First-principles data

crystal; space group; method; volume [Å³ per atom]; observed
cubic Li2RhGa; F-43m; PET-OMAD-S (machine-learned potential); 12.9; volume = 13.72 Å³/atom (diffraction)